Calculated properties

With r²SCAN+rVV10, we obtain for RaSrMgP$_2$ (Cmc2$_1$) an atomic volume of 28.7 Å³/atom.
With HSE06 hybrid DFT, we obtain for In$_3$AsP$_2$ (Cc) a calculated min. direct gap of 1.07 eV.
With r2SCAN meta-GGA, we obtain for Pd5TlP (P4/mmm) a crystal density of 11.46 g/cm^3, a signed distance to the hull of all other phases (positive above) of -39 meV atom⁻¹, a cohesive energy E$_c$ of 4.15 eV per atom and a density of states at the Fermi energy of 0.15 per eV per atom.
With r²SCAN+rVV10, we obtain for MoTe$_2$O$_7$ (P2$_1$/c) an atomic volume of 14.3 Å³/atom. Experimentally, MoTe2O7 (P21/c) has a volume of 14.65 Å³/atom (diffraction).